First-principles data

RuNiSi4 (space group P4/mmm, tetragonal) / PBE / average volume per atom 14.3 Å3/atom
potassium fluoride (space group Fm-3m, cubic) / PBE / average volume per atom 19.9 Å3/atom [lab value: volume 19.11 Å³/atom (diffraction)]
CaZnO2 (space group P3m1, trigonal), (11-20)-plane biaxial strain: -4.5% / MACE-MPA-0 (machine-learned potential) / average volume per atom 14.7 Å3/atom
tetragonal rutile tin dioxide / AM05 / average volume per atom 12.6 Å3/atom [lab value: volume 11.91 Å³/atom (diffraction)]
W2S3Se (space group Cm, monoclinic), (100)-plane biaxial strain: -1% / GFN1-xTB (tight binding) / average volume per atom 17.0 Å3/atom
GaHg (space group P213) / PET-OMAD-S (machine-learned potential) / average volume per atom 21.4 Å3/atom
calcium disilicide (space group P4132, cubic) / r2SCAN / average volume per atom 21.4 Å3/atom [lab value: CaSi2 (P-3m1): volume 22.25 Å³/atom (diffraction)]
BaTeF6 (space group Fdd2, orthorhombic), uniaxial [010] strain of +1% / r2SCAN / average volume per atom 16.0 Å3/atom [lab value: unstrained BaTeF6 (Fdd2): volume 16.11 Å³/atom (diffraction)]
Sc3B5As8 (space group Pm, monoclinic) / r2SCAN / average volume per atom 17.7 Å3/atom
NaCl-type mercury sulfide, starting from the halite prototype / rev-vdW-DF2 / average volume per atom 21.2 Å3/atom [lab value: HgS (F-43m): volume 25.05 Å³/atom (diffraction)]
Cs2ScInI6 (space group Fm-3m) / PET-MAD-S 1.6 (machine-learned potential) / average volume per atom 46.5 Å3/atom
Ga4N2PAs (space group Pm), +2.4% biaxial strain in the (010) plane / PET-OMat-S (machine-learned potential) / average volume per atom 17.2 Å3/atom
face-centered cubic silver / PBEsol / average volume per atom 16.6 Å3/atom [lab value: volume 17.05 Å³/atom (293 K, diffraction)]
rock-salt NaBr (space group Fm-3m), at 2 GPa / PBE / average volume per atom 25.3 Å3/atom [lab value: NaBr (Fm-3m) at ambient pressure: volume 26.64 Å³/atom (diffraction)]
CSi3 (space group P3m1) / PBEsol / average volume per atom 14.5 Å3/atom
SnZr3Ge4 (space group P-43m, cubic) / MACE-MPA-0 (machine-learned potential) / average volume per atom 29.5 Å3/atom
Pb3ZnS3Se (space group Pm) / r2SCAN / average volume per atom 30.8 Å3/atom
In3ScO6 (space group R3, rhombohedral) / PBE / average volume per atom 13.0 Å3/atom
RuRh (space group Pm-3m, cubic) / PBE / average volume per atom 14.4 Å3/atom
SnSiO4 (space group C2, monoclinic) / PBEsol / average volume per atom 18.1 Å3/atom
Pb4S3Se (space group Cmmm, orthorhombic) / PBEsol / average volume per atom 26.4 Å3/atom
HfZr2TiS8 (space group P-4m2) / PBEsol+U / average volume per atom 19.5 Å3/atom
Cd2SeTe (space group P-4m2, tetragonal) / WC / average volume per atom 30.9 Å3/atom
Zr2Nb3CN4 (space group Immm, orthorhombic) / PBE / average volume per atom 11.5 Å3/atom